Calculated properties

* Y4InGaN2 in No. 187: PBEsol+SOC density of electronic states g(E) within roughly 0.2 eV on either side of the Fermi level 0.601 states/eV per atom
* MnPd in No. 123: DFT (PBEsol) lattice constant a 2.783 Å, unit cell dimension c 3.621 Å, theoretical density 9.559 g/cm^3, average nearest-neighbor distance 2.674 Å, shortest Mn–neighbor distance in the first coordination shell 2.674 Å, d_max from Mn to its first coordination shell 2.783 Å; vs experiment: a = 2.877, c = 3.585 Å (diffraction)
* Mn2CoIn in No. 216, (001) plane strained biaxially by +1.2%: DFT (PBEsol) (remark: doubtful) total magnetic moment per atom 0.5 μB/atom; vs experiment: unstrained Mn2CoIn (F-43m): saturation moment per atom = 0.475 μB (polycrystal, 5 K, SQUID)
* Mg2Y3 in P4/mmm, at 4.5 GPa: revTPSS (remark: doubtful) 193 nm refractive index 1.260
* InGa3SbAs3 in No. 1: PET-OMat-S (machine-learned potential) V/N 27 A^3/atom
* C4H8N2O2Se in No. 2: r2SCAN+D3(BJ) (remark: doubtful) reciprocal of the direction-averaged inverse hole effective mass 3.689 m0
* Zr3TiSe8 in Cmmm, +3% uniaxial strain along [010], other dimensions held: GFN1-xTB (tight binding) strain energy 9.435 meV atom⁻¹, σ (uniaxial, tension positive) 4.011 GPa
* FeAgO4 in No. 82, (100) plane strained biaxially by -0.8%: DFT (r2SCAN) V/N 14 A^3/atom
* Mg2Cd2ZnTe5 in No. 160: SCAN density of electronic states g(E) within roughly 0.2 eV on either side of the Fermi level 0.311 states/eV per atom
* InGa3Sb3As7 in No. 160, at the lattice parameters of InGa3Al3As7: HISS calculated energy band gap 0.0 eV
* CaCo2Si2 in No. 139: MS0 V/N 15 A^3/atom
* HfTiAsSb in No. 156, 25% unlike-species pairs, P3m1 ordering: DFT (PBEsol) enthalpy of formation -0.7 eV per atom